With LDA, we obtain for a freestanding sheet of rhombohedral BN (N = 2 layers) a calculated energy gap of 4.3 eV. As measured, BN (R3m) has an optical gap of 6.15 eV (film, 1 layer, 4 K, deep-UV reflectance contrast).